Simulation summary

Calculations on SrCdO2 (Pnma) with HISS yield a computed band gap of 2.7 eV.

With WC, we obtain for Mg3SSe2 (Immm) ((001) biaxial strain, ε = +1%) a computed band gap of 2.0 eV.

With rVV10, we obtain for Ni2Te (Cmcm) (+1.5% biaxial strain in the (010) plane) a computed band gap of 0.0 eV.

With DFT-r2SCAN, we obtain for Mo3S4Se2 (P3m1) a computed band gap of 0.0 eV.

With HSEsol+SOC, we obtain for the platinum nickel silicide PtNi2Si2 (P4/mbm) a computed band gap of 0.0 eV.

With HSEsol+SOC, we obtain for the cesium silver oxide CsAgO2 (C2/c) a computed band gap of 3.0 eV.

With HSEsol, we obtain for the indium gold antimonide InAu2Sb (R-3m) (+1.6% axial strain in the [1-100] direction) a computed band gap of 0.0 eV.

Calculations on InVO4 (I41/a) with HISS yield a computed band gap of 4.0 eV.

Calculations on intermetallic Zr4Mo4Al3Ga (Amm2) with HSE12+SOC yield a computed band gap of 0.0 eV.

Calculations on SrMgZn2H4F4 (Cmmm) with DFT-HSE06 yield a computed band gap of 4.8 eV.

With SCAN+rVV10, we obtain for the barium zinc cadmium antimonide Ba3ZnCdSb4 (Cm) a computed band gap of 0.0 eV.

With M05-2X, we obtain for the scandium gallium nitride ScGaN2 (R-3m) a computed band gap of 5.6 eV.

Calculations on intermetallic Ca2NiPtGa (Cm) with r2SCAN-L yield a computed band gap of 0.0 eV.

With DFT-HSE06, we obtain for PtPdIn (C2/m) a computed band gap of 0.0 eV.

Calculations on the tantalum niobium titanium carbide Ta2NbTi3C3 (P3m1) (constrained to the Ta2NbMo3C3 lattice) with DFT-HSE06 yield a computed band gap of 0.0 eV.

With DFT-HSE06, we obtain for VAsP (C2/m) a computed band gap of 0.0 eV.

With DFT-HSE06, we obtain for the lanthanum nickel zinc silicide La2NiZnSi2 (Pmm2) (constrained to the Y2NiZnSi2 lattice) a computed band gap of 0.0 eV.

With DFT-r2SCAN, we obtain for Ti2N2O (I4/mmm) a computed band gap of 1.0 eV.

Calculations on Zr3SSe5 (P3m1) ((0001) biaxial strain, ε = +2%) with DSH yield a computed band gap of 1.3 eV.

Calculations on Zr3Ti3Ge2As (P-62m) ((0001) biaxial strain, ε = +2%) with HISS yield a computed band gap of 0.0 eV.

With DFT-r2SCAN, we obtain for MgGePAs (I212121) a computed band gap of 1.6 eV.

Calculations on Ga4TeSeS2 (Cm) with revPBE0+SOC yield a computed band gap of 2.4 eV.

Calculations on Na3BiS4 (I-43m) (on the lattice of Na3SbS4) with M05-2X yield a computed band gap of 4.4 eV.

Calculations on CdZn2SeTe2 (P2) with DFT-HSE06 yield a computed band gap of 1.0 eV.

Calculations on the yttrium hafnium platinum silicide YHfPt4Si2 (P-6m2) with DFT-HSE06 yield a computed band gap of 0.0 eV.

Calculations on the radium sulfide RaS2 (C2/c) ((001) biaxial strain, ε = +1.6%) with HISS yield a computed band gap of 3.5 eV.

With HISS+SOC, we obtain for intermetallic Sr2CaAl (P4/mmm) a computed band gap of 0.0 eV.

With HSEsol, we obtain for the rubidium sodium indium chloride Rb2NaInCl4 (P2/m) a computed band gap of 3.7 eV.

Calculations on the barium yttrium fluoride BaYF5 (P4/mmm) (under biaxial strain of -2.25% in the (001) plane, other dimensions fixed) with r2SCAN+D3(BJ) yield a computed band gap of 7.4 eV.

Calculations on L10 VIr (P4/mmm) with DFT-r2SCAN yield a computed band gap of 0.0 eV.

With DFT-PBEsol, we obtain for SnGeS4 (P-42c) a computed band gap of 1.1 eV.

Calculations on CaCl2-type germania (at 4.5 GPa) with DFT-HSE06 yield a computed band gap of 4.1 eV. Measurements on GeO2 (rutile, P42/mnm) at ambient pressure find a band gap of 4.6 eV (single crystal, spectroscopic ellipsometry).